How well do first-principles methods describe KAg3Se2 (C2/m)?

Band gap
- lab: 1.0 eV (optical gap, roughly, an indirect gap, at an unstated temperature, by UV–vis spectroscopy)
- calculated, PBE+D3: 0.00 eV
- calculated, HSE: 0.74 eV
- calculated, B3LYP: 1.17 eV
- calculated, mBJ: 0.91 eV
- calculated, HSE03: 0.61 eV
- calculated, r2SCAN+rVV10: 0.25 eV
- calculated, HSE06 with spin-orbit coupling: 0.75 eV
- calculated, r²SCAN: 0.31 eV
- calculated, LAK: 0.55 eV
- calculated, GGA-PBEsol: 0.00 eV
- calculated, SCAN: 0.25 eV
- calculated, DFT-LDA: 0.00 eV
- calculated, GGA-PBE: 0.00 eV
- calculated, PBE+D3(BJ): 0.00 eV

Volume
- lab: 23.98 Å³/atom (diffraction)
- calculated, r²SCAN: 24.17 Å³/atom
- calculated, HSE: 24.87 Å³/atom
- calculated, MACE-MPA-0 (machine-learned potential): 25.14 Å³/atom
- calculated, r2SCAN+rVV10: 23.44 Å³/atom
- calculated, PET-MAD-S 1.6 (machine-learned potential): 24.26 Å³/atom
- calculated, LAK: 25.91 Å³/atom
- calculated, GGA-PBE: 24.89 Å³/atom
- calculated, GGA-PBEsol: 22.97 Å³/atom
- calculated, SevenNet-0 (machine-learned potential): 25.08 Å³/atom
- calculated, PET-OMAD-S (machine-learned potential): 23.06 Å³/atom
- calculated, SevenNet-l3i5 (machine-learned potential): 25.05 Å³/atom